{"compound": "P2Te2S", "space_group": "R-3m", "method": "vdW-DF2", "lowest optical phonon at the zone centre (negative if imaginary) [cm⁻¹]": -128.3}
{"compound": "LaNiGa", "space_group": "C2/m", "method": "r2SCAN+rVV10", "volume [Å³/atom]": 20.1, "measured": "LaNiGa (P21/c): volume = 20.64 Å³/atom (diffraction)"}
{"compound": "Ba2HFI2", "space_group": "P-4m2", "method": "r2SCAN meta-GGA", "formation energy [eV/atom]": -2.40}
{"compound": "BeCu2SnSeS3", "space_group": "P1", "system": "at 5 GPa", "method": "r2SCAN meta-GGA", "theoretical smallest direct gap [eV]": 0.924}
{"compound": "TaRu3", "space_group": "P63/mmc", "method": "DFT (PBEsol)", "remark": "without LO-TO splitting", "highest zone-center phonon frequency [cm-1]": 234}
{"compound": "Sc5Rh", "space_group": "C2/m", "method": "PET-MAD-S 1.6 (machine-learned potential)", "shear modulus (Hill average) [GPa]": 33.69, "Young's modulus (Hill average) [GPa]": 85.93, "Poisson's ratio (Hill average)": 0.275, "longitudinal speed of sound in a polycrystal [km/s]": 5.139, "transverse speed of sound in a polycrystal [km/s]": 2.862, "elastic Debye temperature [K]": 338.4}
{"compound": "K2ScInI4Br2", "space_group": "P-1", "method": "HSE06 hybrid DFT", "theoretical smallest direct gap [eV]": 2.881}
{"compound": "InGa3P2As2", "space_group": "P3m1", "system": "at 4 GPa", "method": "HSE06 hybrid DFT", "lattice constant a [Å]": 3.939, "lattice constant c [Å]": 13.02, "density [g/cm³]": 5.084, "mean distance to the nearest neighbour [Å]": 2.385, "shortest distance from In to its first shell of neighbours [Å]": 2.465, "longest distance from In to its first shell of neighbours [Å]": 2.590}
{"compound": "IrGa2", "space_group": "Immm", "method": "HSE06 hybrid DFT", "theoretical band gap [eV]": 0.00}
{"compound": "SbAlPAs", "space_group": "Cc", "method": "HSE06 hybrid DFT", "theoretical band gap [eV]": 0.00}
{"compound": "FeOsC8O8", "space_group": "C2/m", "method": "rVV10", "volume [Å³/atom]": 14.9}
{"compound": "ZnLa2", "space_group": "P4/mmm", "method": "r2SCAN meta-GGA", "volume [Å³/atom]": 30.0}
{"compound": "Hg3Zn5S5Se3", "space_group": "P3m1", "system": "+2.4% biaxial strain in the (0001) plane, other dimensions held", "method": "SCAN0", "theoretical smallest direct gap [eV]": 1.554}
{"compound": "GeS2", "space_group": "I-42d", "system": "(001)-plane biaxial strain: +3%", "method": "HISS", "volume [Å³/atom]": 24.7, "measured": "unstrained GeS2 (I-42d): volume = 22.88 Å³/atom (diffraction)"}
{"compound": "AgYS2", "space_group": "I41/amd", "method": "DSH", "theoretical smallest direct gap [eV]": 3.787}
{"compound": "Ag2BiGaS4", "space_group": "I-4", "method": "HSE06 hybrid DFT", "lowest optical phonon at the zone centre (negative if imaginary) [cm⁻¹]": 29.17}
{"compound": "PdIn", "space_group": "Pm-3m", "system": "+1.5% uniaxial strain along [111]", "method": "LDA+SOC", "density of states within about 0.2 eV of the Fermi level [states/eV per atom]": 0.344, "mean Fermi velocity [10⁵ m/s]": 10.06, "energy relative to the unstrained cell [meV/atom]": 1.591, "uniaxial stress, positive in tension [GPa]": 2.212}
{"compound": "Ni2Al", "space_group": "P-62m", "method": "HISS", "theoretical band gap [eV]": 0.00}
{"compound": "TiTa2C3", "space_group": "Immm", "system": "constrained to the HfTa2C3 lattice", "method": "SevenNet-0 (machine-learned potential)", "lowest optical phonon at the zone centre (negative if imaginary) [cm⁻¹]": 68.98}
{"compound": "Al5As2Sb3", "space_group": "I-4m2", "system": "(001)-plane biaxial strain: +2%", "method": "PET-OMAD-S+D3(BJ) (machine-learned potential)", "volume [Å³/atom]": 26.1}
{"compound": "Hf2Ir", "space_group": "I4/mmm", "method": "DFT (PBEsol)", "phonon-limited resistivity at 300 K [μΩ cm]": 28.1}
{"compound": "Ba4AgAu3Sb4", "space_group": "C2", "method": "r2SCAN meta-GGA", "formation energy [eV/atom]": -0.99}
{"compound": "LaScO2", "space_group": "R-3m", "system": "at 12 GPa", "method": "r2SCAN meta-GGA", "volume [Å³/atom]": 17.8}
{"compound": "MgPt2In", "space_group": "I4/mmm", "system": "(001)-plane biaxial strain: -3%", "method": "DFT-LDA", "volume [Å³/atom]": 15.5}